Formula	Space group	Method	Result	experiment
BaBeI₄	No. 125	HSE06 hybrid DFT	theoretical energy gap 4.22 eV	-
δ-LiV₂O₅	No. 63	r2SCAN meta-GGA	total magnetic moment per atom 0.00 μB/atom	-
wurtzite BeO	P63mc	r2SCAN meta-GGA	shear elastic modulus 167 GPa; modulus of elasticity in tension 402 GPa	shear modulus = 167 GPa (wurtzite), Young's modulus = 350 GPa (wurtzite, ceramic)
thallium antimony sulfide (TlSbS₂)	No. 166	r2SCAN+rVV10	mean atomic volume 25.5 Å³/atom	TlSbS2 (P-1): volume = 26.66 Å³/atom (diffraction)